DFT results

DFT-r2SCAN gives tetragonal BaFMgSb [No. 129] a bulk modulus of 42 GPa.

DFT-HSE06 gives trigonal AgF₆FeMg [No. 163] (remark: the magnetic order is undecided) a net moment of 0.00 μB/atom.

DFT-HSE06 predicts that tetragonal O₄TaV [No. 109] has a calculated band gap of 2.77 eV.

DFT-r2SCAN predicts that hexagonal N₃W₂ has a net moment of 0.00 μB/atom.

DFT-r2SCAN predicts that YNi4B [P6/mmm] has a volume of 12.2 Å³/atom.

DFT-r2SCAN predicts that cubic double perovskite Ba₂O₆WZn has a net moment of 0.00 μB/atom.

Experiment gives MgMoO4 (C2/m) a formation enthalpy of -1400.1 kJ/mol (298 K). r2SCAN+U+rVV10 predicts that β-MgMoO₄ [No. 12] (NM calculation) has an energy of formation of -2.38 eV/atom.

DFT-r2SCAN gives a (112)-oriented tetragonal Hf₄Ni₃P₈ surface [No. 115] (NM calculation) a surface energy of 1.39 J/m2.

DFT-r2SCAN gives tetragonal GaRe₂Ti₃ [No. 123] a volume of 15.2 Å³/atom.

optB86b-vdW predicts that Ta2Te3 [C2/m] has a net moment of 0.00 μB/atom.

In the lab, Cs2H4Mg (Pnma) shows a volume of 23.59 Å³/atom (diffraction). DFT-r2SCAN gives tetragonal Cs₂H₄Mg [No. 139] a volume of 19.5 Å³/atom.

DFT-r2SCAN predicts that the (411) surface of Nb8Mn [I4/mmm] has a surface energy of 2.42 J/m2.